DFT results

formula, space group, system, theory, remark, highest zone-center phonon frequency [cm⁻¹], experiment
CdGaAlSeS2Te, P1, -, DFT (r2SCAN), without LO-TO splitting, 434, -
Al2RuZr, "F-43m, no. 216", -, DFT-PBEsol, without LO-TO splitting, 342, -
Cu2O2ScSe2Y, "P4mm, no. 99", -, SevenNet-0+D3(BJ) (machine-learned potential), without LO-TO splitting, 509, -
CdIr4Si2Sr4Tl, "I4mm, no. 107", -, PET-OMat-S (machine-learned potential), without LO-TO splitting, 365, -
BaCu2P4, "Fddd, no. 70", -, DFT (r2SCAN), without LO-TO splitting, 453, -
hP12-B2W, -, -, HISS, without LO-TO splitting, 947, -
In2O5Zn2, "R3m, no. 160", -, MACE-MPA-0 (machine-learned potential), without LO-TO splitting, 640, -
NiGe, P213, on the lattice of NiSi, HSE12s, without LO-TO splitting, 322, -
stannite CdCu2GeS4, -, -, DFT-PBEsol, without LO-TO splitting, 369, "CdCu2GeS4 (Pmn21): highest zone-centre phonon 388 cm⁻¹ (powder, 295 K, micro-Raman)"
In3Ru6TaZr2, "Cmmm, no. 65", -, DFT (r2SCAN), without LO-TO splitting, 237, -
Pb2HgSnSe4, P2/m, -, DFT (r2SCAN), without LO-TO splitting, 148, -
CuSi2YZn, "I-4m2, no. 119", -, PET-OMAD-S (machine-learned potential), without LO-TO splitting, 451, -
Sc2S3, C2/m, "-2.25% uniaxial strain along [010], other dimensions held", DFT-PBEsol, without LO-TO splitting, 380, -
Cu2PdZn3, "P4/mmm, no. 123", -, MACE-MPA-0 (machine-learned potential), without LO-TO splitting, 181, -
RbGaPH, P3m1, -, PET-MAD-S 1.6 (machine-learned potential), without LO-TO splitting, 1632, -
Au2CaPb2Sc, "P-3m1, no. 164", -, PET-OMat-S (machine-learned potential), without LO-TO splitting, 177, -
BaSiZn, "P-6m2, no. 187", -, DFT-PBEsol, without LO-TO splitting, 268, -
PdPt5Si3, "Amm2, no. 38", -, PET-OMat-S (machine-learned potential), without LO-TO splitting, 388, -
AuIr3, "R-3m, no. 166", -, MACE-MPA-0 (machine-learned potential), without LO-TO splitting, 154, -
4H-CSi, "P6_3mc, no. 186", +4.5% shear strain between [0001] and [1-100], Tersoff (force field), without LO-TO splitting, 995, "unstrained CSi (3-layer polytype, F-43m): highest zone-centre phonon 795 cm⁻¹ (Raman)"
Pb2S2SnTe, "P-3m1, no. 164", at 4 GPa, DFT-PBEsol, without LO-TO splitting, 233, -
Be3CdS3Se, "Pmm2, no. 25", -1.5% uniaxial strain along [100], MACE-MPA-0 (machine-learned potential), without LO-TO splitting, 578, -
Rb2KInBr4, P2/m, +1% uniaxial strain along [001], DFT (r2SCAN), without LO-TO splitting, 119, -
Pt3Pd, Pm-3m, -, DFT-PBEsol, without LO-TO splitting, 211, -